DFT results

compound; symmetry; system; method; remark; result; observed
rhombohedral BiTe; R3̄m; +1% biaxial strain in (0001), no Poisson relaxation; vdW-DF-cx; -; "D(E) averaged from about 0.2 eV below to about 0.2 eV above EF 0.635 states/eV per atom; strain-induced change in total energy 2.806 meV per atom; ⟨σ∥⟩ (tension positive) 1.222 GPa"; -
cubic HfSiO₄; F4̄3m; -; PBEsol; doubtful; volume 23.1 Å³ per atom; HfSiO4 (I41/amd): volume = 10.73 Å³/atom (diffraction)
orthorhombic Hf₂CSi; Pmc2₁; -; PET-OMAD-S (machine-learned potential); -; "VRH shear modulus G 102.7 GPa; Young's modulus (Voigt–Reuss–Hill average) 261.2 GPa; isotropic Poisson ratio (VRH) 0.272; longitudinal sound speed in the polycrystalline material 5.251 km/s; shear sound speed (polycrystalline) 2.941 km/s; Debye temperature from elastic constants 405.5 K"; -
rhombohedral InAlP₂; R3m; -; vdW-DF-cx; -; hole eff. mass (directional harmonic avg.) 0.298 mₑ; -
TiPtS4; P2/m; -; PET-MAD-S 1.6+D3(BJ) (machine-learned potential); -; bulk modulus B 39 GPa; -
rhombohedral Co₃PtNi₃; R3m; -; revPBE; doubtful: it includes the strain energy of another functional's geometry; E_f 0.07 eV/atom; -
hexagonal Pd₄ZnPb; P6̄m2; cell parameters taken from Ni₄ZnPb; PBEsol; -; D(E) averaged from about 0.2 eV below to about 0.2 eV above EF 0.323 states/eV per atom; -
rhombohedral CdPbSTe; R3m; -; TPSS; -; hole eff. mass (directional harmonic avg.) 0.744 mₑ; -
trigonal GaAlPAs; P3m1; -; GLLB-SC; -; conduction-band effective mass 0.34 mₑ; -
L12 Pt3Pb; Pm-3m; -; PBE; -; volume 17.9 Å³ per atom; volume = 16.71 Å³/atom (diffraction)
tetragonal NaMgAs; P4/nmm; -1.2% (001) biaxial strain; PBE+D3(BJ); -; theoretical bandgap 1.17 eV; -
VTi3Si4; Pm; -; LDA; -; D(E) averaged from about 0.2 eV below to about 0.2 eV above EF 0.521 states/eV per atom; -
rhombohedral Ru₂PdNi₂Si₁₀; R3m; -; PET-OMat-S (machine-learned potential); -; bulk modulus B 145 GPa; -
tetragonal Gd₂NiGa₁₂; P4/nbm; -; PBE+U; -; maximum spin magnetic moment on a single atom 6.930 μB; -
Ca3Au8; Im-3m; -; r²SCAN; -; E_f -0.54 eV/atom; -
B2 CsBr; -; -; r²SCAN; -; "isotropic Poisson ratio (VRH) 0.247; longitudinal sound speed in the polycrystalline material 2.537 km/s; shear sound speed (polycrystalline) 1.471 km/s; Debye temperature from elastic constants 141.5 K"; Poisson's ratio = 0.257 (polycrystal, 300 K, Hill average computed from single-crystal elastic constants), longitudinal speed of sound = 2.478 km/s (CsCl type, single crystal, 298 K, Hill average of single-crystal constants, ultrasonic pulse), transverse speed of sound = 1.408 km/s (CsCl type, single crystal, 298 K, Hill average of single-crystal constants, ultrasonic pulse), Debye temperature = 151 K
stannite-type Ag₂ZnGeS₄; -; -; PW91; -; theoretical direct gap Eg,dir 0.589 eV; band gap = 2.5 eV (tetragonal)
2H-SiC; -; +1% axial strain along [0001] at fixed cross-section; GFN1-xTB (tight binding); -; "strain-induced change in total energy 1.604 meV per atom; uniaxial normal stress (compression negative) 4.560 GPa"; -
orthorhombic Ge₃Si₇; Imm2; -; GFN1-xTB (tight binding); -; volume 22.6 Å³ per atom; -
cubic LaF₃; Pm3̄m; -; AM05; -; theoretical direct gap Eg,dir 7.118 eV; LaF3 (P-3c1): band gap = 10.0 eV (approximate)
tetragonal PbTiO3; P4mm; at 16 GPa; GLLB-SC; doubtful; conduction-band effective mass 0.82 mₑ; -
monoclinic CsK₂V₈O₁₇; Cm; -; PBE+U; -; E_f -2.45 eV/atom; -
trigonal CoPt₂Ni; P3m1; -; PBEsol; -; "D(E) averaged from about 0.2 eV below to about 0.2 eV above EF 1.173 states/eV per atom; average Fermi velocity 3.171 10⁵ m/s; spin polarization near the Fermi level -65.51 %; maximum spin magnetic moment on a single atom 1.927 μB"; -
ZrTe2; P-3m1; at 6 GPa; PBE+D3(BJ); -; "D(E) averaged from about 0.2 eV below to about 0.2 eV above EF 0.393 states/eV per atom; average Fermi velocity 5.810 10⁵ m/s; direction-averaged ωp 4.001 eV; intraband plasma energy for polarisation parallel to the basal plane 4.558 eV; Drude plasma energy ħω_p along the c axis 2.546 eV; ⟨ρλ⟩ (orientational average) 20.39 10⁻¹⁶ Ω m²"; -